compound; symmetry; system; theory; remark; top optical phonon [cm⁻¹]; experiment
BeMg4S4Te; R3m; -; PET-OMAD-S (machine-learned potential); without LO-TO splitting; 577; -
Ag2Ba2F2SeTe; P4mm; (100) in-plane biaxial strain of +3%, no out-of-plane cell relaxation; PBEsol; without LO-TO splitting; 234; -
CuS2Sc; P3m1; -; PET-MAD-S 1.6 (machine-learned potential); without LO-TO splitting; 367; -
MgSSeZn; P-4m2; (001) biaxial strain, ε = +2%; r²SCAN; without LO-TO splitting; 370; -
AlAs2Ga5Sb4; P3m1; -; PET-OMAD-S (machine-learned potential); without LO-TO splitting; 324; -
CdSb2Sn; I-42d; (100) biaxial strain, ε = -2.4%; PET-MAD-S 1.6+D3(BJ) (machine-learned potential); without LO-TO splitting; 192; -
BPd3Zr; Pm-3m; -; LDA; without LO-TO splitting; 533; -
Al3As2Sb; Imm2; -; PBEsol; without LO-TO splitting; 350; -
Ba2CoNZn; P4/mmm; -; r²SCAN; without LO-TO splitting; 771; -
HfPd5; Cmmm; lattice fixed to that of VPd5; PBEsol; without LO-TO splitting; 243; -
alpha′-CoFe; -; (110) biaxial strain, ε = +2.4%; MEAM (force field); without LO-TO splitting; 293; -
BMg2; P-3m1; -; PBEsol; without LO-TO splitting; 720; -
zinc-blende InSb; F-43m; +4.5% biaxial strain in the (111) plane; r²SCAN; without LO-TO splitting; 167; unstrained InSb (zinc blende, F-43m): highest zone-centre phonon 180 cm⁻¹ (Raman spectroscopy)
Au2Nb3; I4/mmm; +3% axial strain in the [100] direction; PET-OMat-S (machine-learned potential); without LO-TO splitting; 231; -
AgI2Li4N; Immm; -; r²SCAN; without LO-TO splitting; 602; -
Cu2Pd; C2/m; under an applied pressure of 8 GPa; PET-OMat-S (machine-learned potential); without LO-TO splitting; 259; -